Calculated properties

Within DFT (r2SCAN), Sn substituting for Al (site 2 of 2) in InGa4Al2As7 (R3m) (1 in 8) (remark: doubtful) is found to have a calculated widest gap near the Fermi level of 0.281 eV.
Within hybrid DFT (HSE06), the neutral silver vacancy ($\mathrm{V_{Ag}}$) in Na$_2$AgSbBr$_6$ (R3) (40-atom supercell) is found to have a calculated widest gap near the Fermi level of 2.572 eV and a calculated gap between filled and empty levels of 0.000 eV.
Within hybrid DFT (HSE06), Cd$_3$SnSe$_4$ (I$\bar{4}$2m) is found to have a calculated widest gap near the Fermi level of 1.591 eV and a calculated gap between filled and empty levels of 1.591 eV.
An iodine-on-tellurium substitution ($\mathrm{I_{Te}}$) (site 2 of 3) in HgZn$_5$Se$_3$Te$_3$ (Cm) (1 out of 9) was studied in r2SCAN+D3(BJ)-ATM, where its calculated widest gap near the Fermi level equals 1.004 eV and its calculated gap between filled and empty levels equals 0.000 eV.
A neutral Sb vacancy in Mg2ScSbO6 (R3) (40-atom cell) was studied in hybrid DFT (HSE06), where its calculated widest gap near the Fermi level equals 2.479 eV, its calculated gap between filled and empty levels equals 1.143 eV, its net spin moment of the cell equals 5 μB and its largest spin moment on one atom equals 0.695 μB.
Within r2SCANh, As substituting for O (site 3 of 3) in InMoO4F (C2/m) (1 in 16) is found to have a calculated widest gap near the Fermi level of 2.128 eV, a calculated gap between filled and empty levels of 2.128 eV, a net spin moment of the cell of 1 μB and a largest spin moment on one atom of 0.377 μB.
Experimentally, undoped CaSnO3 (R-3) has a band gap of 4.4 eV (powder, optical absorption). Within DFT (r2SCAN), Ba substituting for Ca in CaSnO3 (R-3) (1 in 6) is found to have a calculated widest gap near the Fermi level of 3.488 eV and a calculated gap between filled and empty levels of 3.488 eV.
Within hybrid DFT (HSE06), Ti$_3$Pt$_2$NiSi$_3$ (Imm2) is found to have a calculated widest gap near the Fermi level of 1.245 eV and a calculated gap between filled and empty levels of 1.245 eV.
Within r2SCAN+D3(BJ)-ATM, the neutral gallium vacancy ($\mathrm{V_{Ga}}$) (next to 1 Ga, 2 S and 1 Se) in a sheet of ordered GaSe$_{0.5}$S$_{0.5}$ (32-atom supercell) is found to have a calculated widest gap near the Fermi level of 2.090 eV and a calculated gap between filled and empty levels of 0.000 eV.
The neutral oxygen vacancy ($\mathrm{V_{O}}$) (4-fold site) in CdZnGeO$_4$ (Cmcm) (28-atom supercell) was studied in DFT (PBEsol), where its calculated widest gap near the Fermi level equals 1.230 eV and its calculated gap between filled and empty levels equals 1.230 eV.
A 2D form of Sb$_2$SeTe$_2$ was studied in rVV10, where its calculated widest gap near the Fermi level equals 0.549 eV and its calculated gap between filled and empty levels equals 0.549 eV.
Within GW (G₀W₀@r2SCAN), Mg2SiTe4 (I-42m) is found to have a calculated widest gap near the Fermi level of 2.742 eV and a calculated gap between filled and empty levels of 2.742 eV.
Within hybrid DFT (HSE06), N substituting for O (next to 1 Cu and 2 W) in CuGaW2O8 (C2/c) (1 in 32) is found to have a calculated widest gap near the Fermi level of 1.140 eV, a calculated gap between filled and empty levels of 0.414 eV, a net spin moment of the cell of 1 μB and a largest spin moment on one atom of 0.737 μB.
A neutral Br vacancy in Cs2Rb2OBr2 (I4/mmm) (35-atom cell) was studied in hybrid DFT (HSE06), where its calculated widest gap near the Fermi level equals 1.089 eV, its calculated gap between filled and empty levels equals 0.291 eV, its net spin moment of the cell equals 1 μB and its largest spin moment on one atom equals 0.010 μB.
Neutral sulfur on the selenium site ($\mathrm{S_{Se}}$) in ordered PbS$_{0.75}$Se$_{0.25}$ (Pmmm) (32-atom supercell) was studied in DD-r2SCANH, where its calculated widest gap near the Fermi level equals 0.844 eV and its calculated gap between filled and empty levels equals 0.844 eV.
When undoped Sr3Ti2O7 (layered perovskite, I4/mmm) is measured, the band gap is 3.2 eV. Within hybrid DFT (HSE06), a bromine-on-oxygen substitution ($\mathrm{Br_{O}}$) (site 2 of 3) in Ruddlesden–Popper Sr$_3$Ti$_2$O$_7$ (1 out of 14) is found to have a calculated widest gap near the Fermi level of 3.358 eV and a calculated gap between filled and empty levels of 0.000 eV.